Computed values

* Ta<sub>3</sub>NbC<sub>4</sub> in Pm-3m, cubic, +0.8% (001) biaxial strain: DFT-PBE calculated density 12.50 g/cc, mean nearest-neighbour distance 2.228 Å, minimum first-shell distance around Ta 2.228 Å, longest center-to-vertex distance in the Ta coordination polyhedron 2.257 Å, lattice strain perpendicular to the (001) planes -0.506 %
* tungsten triselenide in Pm-3m, cubic: r2SCAN+D3(BJ) calculated density 5.948 g/cc, mean nearest-neighbour distance 2.449 Å, cell parameter a 4.897 Å, min. NN distance for W 2.449 Å
* chromium monoantimonide in Pnma, orthorhombic, pressure: 10 GPa: DFT-PBEsol calculated density 8.268 g/cc, mean nearest-neighbour distance 2.564 Å, min. NN distance for Cr 2.564 Å; vs lab value: CrSb (hexagonal, P63/mmc) at ambient pressure: density = 7.11 g/cm³ (298 K)
* beta-copper(I) gallium oxide: DFT-PBEsol calculated density 5.883 g/cc, mean nearest-neighbour distance 1.877 Å, cell parameter a 5.339 Å, b-axis length 6.445 Å, c-axis lattice parameter 5.423 Å, average distance from the Cu site to its 4 nearest neighbors 2.138 Å; vs lab value: a = 5.46, b = 6.61, c = 5.274 Å (293 K, diffraction, on the paper's own axes); CuGaO2 (R-3m): density = 6.034 g/cm³ (X-ray)
* muriate of potash: DFT-PBEsol calculated density 2.030 g/cc, mean nearest-neighbour distance 3.124 Å, cell parameter a 6.249 Å, average distance from the K site to its 6 nearest neighbors 3.124 Å; vs lab value: density = 2 g/cm³ (sylvite, specific gravity, rounded), a = 6.29 Å (298 K)
* Pd2GeSi in P21/m: DFT-PBEsol calculated density 8.566 g/cc, mean nearest-neighbour distance 2.452 Å, cell parameter a 5.659 Å, b-axis length 3.467 Å, c-axis lattice parameter 6.197 Å, cell angle beta (conventional cell) 90.09 deg
* BaGaBO<sub>3</sub>F<sub>2</sub> in P-62c, hexagonal: DFT-PBEsol calculated density 5.153 g/cc, mean nearest-neighbour distance 1.767 Å, cell parameter a 4.878 Å, c-axis lattice parameter 9.504 Å, average distance from the Ga site to its 5 nearest neighbors 1.901 Å
* KLuZr2O6 in Pmm2: DFT (r2SCAN) calculated density 5.584 g/cc, mean nearest-neighbour distance 2.093 Å, cell parameter a 3.604 Å, b-axis length 7.971 Å, c-axis lattice parameter 5.099 Å, average distance from the Lu site to its 8 nearest neighbors 2.396 Å
* HfTaN2 in P-6m2: DFT-PBEsol calculated density 14.51 g/cc, mean nearest-neighbour distance 2.228 Å, cell parameter a 2.984 Å, c-axis lattice parameter 5.752 Å, average distance from the Ta site to its 6 nearest neighbors 2.212 Å
* Ge<sub>2</sub>Zn<sub>3</sub>As<sub>2</sub>O<sub>2</sub> in I4/mmm, tetragonal: DFT-PBEsol calculated density 6.306 g/cc, mean nearest-neighbour distance 2.330 Å, cell parameter a 3.969 Å, c-axis lattice parameter 17.50 Å, average distance from the Ge site to its 4 nearest neighbors 2.435 Å
* rocksalt lutetium monosulfide: DFT-PBEsol calculated density 9.205 g/cc, mean nearest-neighbour distance 2.653 Å, cell parameter a 5.306 Å, average distance from the S site to its 6 nearest neighbors 2.653 Å; vs lab value: a = 5.35 Å (cubic)
* HfCoNiSi<sub>2</sub> in C2, monoclinic: DFT-PBEsol calculated density 8.945 g/cc, mean nearest-neighbour distance 2.345 Å, cell parameter a 5.225 Å, b-axis length 15.63 Å, c-axis lattice parameter 5.469 Å, cell angle beta (conventional cell) 118.5 deg
* AgTaS<sub>3</sub> in Amm2, orthorhombic: DFT-PBEsol calculated density 6.738 g/cc, mean nearest-neighbour distance 2.414 Å, cell parameter a 4.167 Å, b-axis length 7.575 Å, c-axis lattice parameter 6.011 Å, average distance from the Ag site to its 11 nearest neighbors 3.131 Å; vs lab value: AgTaS3 (phase not stated): density = 6.82 g/cm³ (orthorhombic, layered)
* Hf<sub>3</sub>CrN<sub>4</sub> in Pm-3m, cubic: DFT-PBE calculated density 11.83 g/cc, mean nearest-neighbour distance 2.243 Å, cell parameter a 4.487 Å, average distance from the Cr site to its 6 nearest neighbors 2.243 Å
* In<sub>2</sub>GaAlS<sub>6</sub> in R3, rhombohedral, ordered, space group R3, 50% unlike pairs: DFT-PBEsol calculated density 4.375 g/cc, mean nearest-neighbour distance 2.447 Å, cell parameter a 6.324 Å, c-axis lattice parameter 34.11 Å
* InGa<sub>4</sub>AlAs<sub>6</sub> in R3, rhombohedral: DFT-PBEsol calculated density 5.119 g/cc, mean nearest-neighbour distance 2.463 Å, cell parameter a 6.997 Å, c-axis lattice parameter 19.97 Å, average distance from the As site to its 4 nearest neighbors 2.483 Å